Calculated properties

According to PBEsol+D3(BJ), Cs5AgI4 (I4/mmm) has a hole mass (harmonic mean over directions) of 0.726 m_e.
At the r2SCAN+D3(BJ)-ATM level, AlGa2In2P5 (Imm2) shows a formation energy of -0.49 eV per atom.
According to DFT (r2SCAN), RhZnScO4 (Imma) ((100) plane strained biaxially by +1.5%) has an energy relative to the unstrained cell of 4.119 meV/atom and a mean in-plane stress, positive in tension of 3.870 GPa.
At the DFT-PBEsol level, Ta2Al3Pb (Fmmm) shows a theoretical band gap of 0.00 eV.
According to DFT (LDA), Cd2P2O7 (C2/m) (in the Co2P2O7 lattice) has a theoretical band gap of 3.38 eV.
At the OFR2 level, GaCdInZnSr (C2) shows a theoretical band gap of 0.00 eV.
According to HISS, Co2HfSi2 (I4/mmm) (-1% biaxial strain in the (110) plane) has a volume of 12.6 Å³ per atom.
According to mBEEF, Zn5MgO6 (P-3m1) (-0.5% uniaxial deformation along [0001]) has an energy relative to the unstrained cell of -0.020 meV/atom and a uniaxial stress, positive in tension of -1.143 GPa.
At the r2SCAN0 level, B3PAsSb (P3m1) shows a theoretical band gap of 1.86 eV.
At the DFT-PBEsol level, BaSrCa2O2Te2 (P3m1) shows a lowest optical phonon at the zone centre (negative if imaginary) of 45.98 cm⁻¹, a mean electronic relative permittivity of 4.834 and a long-wavelength refractive index (mean over directions) of 2.199.
In experiments on unstrained AuTi (orthorhombic Pmma), the ordered moment is 0.15 μB (for Ti, neutron diffraction). At the r2SCAN+SOC level, B19 AuTi ((001) plane strained biaxially by +0.5%) shows a largest spin moment on one atom of 0.890 μB and a largest orbital moment on one atom, in size of 0.004 μB.
Experimentally, SrHfO3 (Pnma) has a band gap of 6.1 eV (film, spectroscopic ellipsometry). At the hybrid DFT (HSE06) level, tetragonal SrHfO3 (I4/mcm) (-0.75% biaxial strain in the (110) plane) shows a theoretical smallest direct gap of 5.730 eV.
According to SCAN0, CdBeGeS3O (P1) has an energy of mixing from BeCdGeO4 and BeCdGeS4 in the I-4 structure of 41.36 meV/atom.
At the optB88-vdW level, ZnTiN2 (I-42d) shows a theoretical smallest direct gap of 2.556 eV.
At the PBEsol+D3(BJ) level, CuF3 (C2/m) ((001) plane strained biaxially by -2.4%) shows a net magnetic moment of 0.50 μB per atom.
According to r2SCAN+D3(BJ), CuNa4KO2Se (P4/mmm) has a theoretical band gap of 1.95 eV.
According to DD-r2SCANH, Al2PAs (P3m1) (-1.5% uniaxial strain along [0001]) has a theoretical smallest direct gap of 2.921 eV.
According to DFT-PBEsol, VCoSi (P-62m) has an elastic constant C13 of 183.3 GPa, an elastic constant C33 of 285.5 GPa, an elastic constant C44 of 140.6 GPa, a largest spin moment on one atom of 0.073 μB, a Poisson's ratio (Hill average) of 0.290 and a longitudinal speed of sound in a polycrystal of 7.581 km/s.
According to DFT-PBEsol, GaAgTi (Amm2) has a formation energy of -0.24 eV per atom.
Experiment gives unstrained FeGe2 (I4/mcm) a band gap of 0 eV (metallic, no gap). According to HSEsol, FeGe2 (I4/mcm) ((110) plane strained biaxially by +0.8%) has a theoretical band gap of 0.00 eV.
According to DFT (r2SCAN), Al6InSb3As4 (C2/m) has a density of states within about 0.4 eV of the Fermi level of 0.334 states/eV per atom.
According to mBEEF, BeBa3N2O (P4/mmm) has a volume of 20.8 Å³ per atom.
According to PET-MAD-S 1.6 (machine-learned potential), CsNaZrF6 (P312) has a volume of 20.7 Å³ per atom.
At the revTPSS level, Y3BiO4Se2 (Amm2) shows a mean electron effective mass of 0.90 electron masses.